Simulation summary

C40 NbSi2 in P6422 / PBEsol / mean atomic volume 14.4 Å^3/atom [measured: volume = 14.60 Å³/atom (diffraction)]